At the DFT (PBEsol) level, Zr₂TaSi₉C₁₂ (space group No. 157) shows a density of 4.526 g/cm^3, a mean nearest-neighbor separation of 1.925 Å, an a-axis length of 5.510 Å, a lattice parameter c of 10.61 Å, an average distance from Ta to its 4 nearest neighbors of 2.040 Å and an average distance from Zr to its 4 nearest neighbors of 2.129 Å.
According to DFT (LDA), an isolated sheet of TiSSe (space group No. 156) (1 layer thick) has a cleavage energy of 0.31 J m⁻².
At the RPBE level, the GaAl₅P₂As₄ (010) surface (space group No. 8) (film 18.0 angstroms in thickness) shows an E_vac − E_CBM of 4.06 eV.
At the vdW-DF-cx level, MnCrAl₂O₄Cl₄ (space group No. 42) shows a highest spin magnetic moment among all atomic sites of 3.720 μ_B.
At the DFT (r2SCAN) level, Y₂TaNbO₇N (space group No. 1) (near pair) shows a theoretical largest energy gap near the Fermi level of 2.277 eV and a theoretical ε(lowest unoccupied) − ε(highest occupied) of 2.277 eV.
At the DFT (PBE) level, Ge_Si⁰ (next to 1 Ge and 3 Sn) in Si₃Ge₂Sn (space group No. 156) (supercell size: 24 atoms, reference: pure elements) (remark: doubtful: it includes the strain energy of another functional's geometry) shows an E_f of -0.04 eV.
According to DFT (PBEsol), the AgCu (110) surface (space group No. 129) (film 4.0 angstroms in thickness) (remark: doubtful: the k-mesh, or the interpolation on it, may be too coarse) has a near-Fermi-level density of states (DOS, window half-width ≈ 0.2 eV) of 0.276 states/eV per atom.
According to DFT (PBEsol), the (001) surface of orthorhombic TiNiSi (space group Pnma) (10.4 Å film) has a mean nearest-neighbor separation of 2.373 Å, a geometric slab thickness excluding atomic radii of 9.178 Å and a minimum atomic pair distance r_min of 2.249 Å.
According to r²SCAN+D3(BJ), Nb₂WMoS₈ (space group No. 25) has an a-axis length of 3.256 Å, a length of lattice vector b of 12.17 Å and a lattice parameter c of 5.651 Å.
According to DFT (r2SCAN), the (100) surface of AgCuAl2 (space group Imm2) (8.7 Å film) has a WF of 4.16 eV.
According to DFT (PBEsol), the Mn₂CoNi (110) surface (space group No. 123) (film 4.0 angstroms in thickness) (remark: doubtful) has a magnetization M of 2.23 Bohr magnetons per atom.
According to PET-OMAD-S (machine-learned potential), In₃AlGa₂P₅As (space group No. 1) has a ΔH_f of -0.30 eV/atom.
According to hybrid DFT (HSE06), CrTaO₄ (chromium tantalate) (space group No. 109) has a theoretical bandgap of 3.75 eV. As measured, CrTaO4 (alloy, P42/mnm) has a band gap of 2.82 eV (UV-vis diffuse reflectance).
According to DFT (LDA), the CsMn₂P₂ (101) surface (space group No. 139) (film 3.7 angstroms in thickness) has a WF of 3.72 eV.
At the Stillinger-Weber (force field) level, Cd₄Zn₂SeSTe₄ (space group No. 5) shows a transverse elastic wave velocity in the polycrystal of 2.029 km/s and a θ_D from the mean sound velocity of 218.8 K.
At the DFT (PBE) level, the (0001) surface of Rh2O3 (space group R-3c) (4.7 Å film) shows a mean nearest-neighbor separation of 1.951 Å, a geometric slab thickness excluding atomic radii of 2.482 Å and a minimum atomic pair distance r_min of 1.929 Å.
At the HSEsol level, a (100)-oriented slab of ordered Hf₀.₅Ti₀.₅O₂ (with a thickness of about 12 Å, orientation given in the ordered crystal's own axes) shows an ionisation energy of 8.35 eV.
According to DFT (PBE), the alpha-cristobalite silica (001) surface (space group No. 92) (film 6.9 angstroms in thickness) (remark: doubtful: it includes the strain energy of another functional's geometry) has a surface energy σ of 2.05 J m⁻². When SiO2 (phase not stated) is measured, the mean surface energy is 0.307 J/m² (silica).
At the rSCAN level, an isolated sheet of CuTeBr (space group No. 70) (1 layer thick) shows an E_vac − E_CBM of 4.38 eV.
At the DFT (PBEsol) level, ordered Mg₀.₇₅Cd₀.₂₅ (space group No. 221) shows an a-axis length of 4.403 Å, a density of 3.605 g/cm^3, a mean nearest-neighbor separation of 3.114 Å and a minimum atomic pair distance r_min of 3.114 Å.
According to DFT (PBEsol), a neutral Fe vacancy in C15 HfFe2 (space group Fd-3m) (24-atom cell, Fe-rich) (remark: doubtful: it includes the strain energy of another functional's geometry) has an E_f of 3.27 eV.
According to DFT (PBE), the Zr₆CN₅ (100) surface (space group No. 12) (film 14.7 angstroms in thickness) has a surface energy σ of 2.45 J m⁻².
According to DFT (LDA), B_Si (next to 1 Ge and 3 Si) in SnGeSi (space group No. 156) (25% B-doped) has a near-Fermi-level density of states (DOS, window half-width ≈ 0.4 eV) of 0.210 states/eV per atom.
At the PBE0@PBE level, the (11-20) surface plane of Al₂O₃ (alumina) (space group No. 148) (film 7.2 angstroms in thickness) shows an E_vac − E_CBM of 2.88 eV. When Al2O3 (amorphous) is measured, the electron affinity is 3 eV.
According to DFT (PBEsol), Siᵢ⁰ in ordered Si₁.₅Ge₀.₅C (space group No. 156) (supercell size: 24 atoms, reference: pure elements) has an E_f of 0.80 eV.
At the revPBE level, the Cu₃Al (100) surface (space group No. 59) (film 4.2 angstroms in thickness) shows a WF of 4.49 eV.
According to DFT (PBEsol), the ordered Ba₀.₅Ca₀.₅F₂ (11-20) surface (space group No. 166) (film 8.3 angstroms in thickness) has a surface energy σ of 0.36 J m⁻².
At the PBE+U level, Sn substituting for Fe in MnFe2O4 (space group I41/amd) (1 in 8) shows a total magnetization of the cell of 14 μ_B and a highest spin magnetic moment among all atomic sites of 4.344 μ_B.
At the DFT (PBE) level, the (001) surface plane of Ge (germanium) (space group No. 63) (19.8 Å thick hydrogen-passivated film) shows an ionisation energy of 4.16 eV.
At the RPBE level, a (0001) film of In2O3 (about 10 Å thick) shows an E_vac − E_CBM of 4.80 eV.
According to B3LYP, Sc2Pb4NbBiO12 (space group Pmm2) has a theoretical bandgap of 2.23 eV.
According to DFT (PBEsol), the ordered Mg₀.₅Zn₀.₅O (11-20) surface (space group No. 156) (film 6.5 angstroms in thickness) has an E_vac − E_CBM of 3.65 eV.